cubic gadolinium oxide | PBE0 | magnetization M 0.0 μB per atom
CdI2-type zirconium diselenide | optB88-vdW | heat of formation -1.4 eV per atom
lithium nickel phosphate (#62) | HSE06+D3 (remark: D3 may have made this false) | a 9.966 Å | unit-cell parameter b 5.799 Å | c-axis length 4.633 Å [experimental value: a = 10.03, b = 5.847, c = 4.677 Å (olivine, orthorhombic, single crystal, 300 K, Pnma setting, neutron diffraction, on the paper's own axes)]
defect chalcopyrite zinc indium telluride | BLYP | a 6.435 Å | c-axis length 13.005 Å [experimental value: a = 6.122, c = 12.24 Å (defect chalcopyrite, 298 K)]
L21 Fe2MnSi | r2SCAN+D3 | heat of formation -0.2 eV per atom
CuAs2O4 (P42/mbc) | HSEsol | calculated VBM–CBM gap 3.4 eV
sodium bromate (#198) | revPBE+D3 | a 6.749 Å [experimental value: a = 6.707 Å (303 K, X-ray diffraction)]
silicon tetraiodide (#205) | BLYP (remark: it relaxed far from the starting structure) | heat of formation -0.4 eV per atom [experimental value: formation enthalpy -189.5 kJ/mol (298 K)]
copper aluminate spinel | DFT-PBEsol | a 8.082 Å [experimental value: a = 8.09 Å (H1_1 (spinel type), diffraction)]
gadolinium gallium garnet (#230) | r2SCAN+D4 | average volume per atom 12 Å^3/atom [experimental value: volume 11.87 Å³/atom (diffraction)]
ErPt3 (Pm-3m) | DFT-HSE06 | average volume per atom 17 Å^3/atom [experimental value: volume 16.63 Å³/atom (diffraction)]
Nb (Im-3m) | vdW-DF2 | elastic stiffness coefficient c33 216 GPa | elastic stiffness coefficient c44 12.8 GPa | elastic stiffness coefficient c66 12.8 GPa [experimental value: C44 28.73 GPa (bcc, single crystal, 300 K)]